Computed values

1. V4GaSnC2 [P-6m2]: DFT-PBEsol calculated E<sub>g</sub> 0.00 eV
2. ScCo3B2 [P6/mmm], +2% uniaxial strain along [11-20]: PBEsol+DMFT calculated E<sub>g</sub> 0.00 eV
3. Bi1 Rb3 Se4 [I-43m]: DD-r2SCANH calculated E<sub>g</sub> 2.25 eV
4. rhombohedral Bi2Te3 [R-3m], -2.4% uniaxial strain along [1-100]: r2SCAN+D4 calculated E<sub>g</sub> 0.76 eV [expt.: unstrained Bi2Te3 (rhombohedral tetradymite, R-3m): band gap = 0.15 eV (spectroscopy)]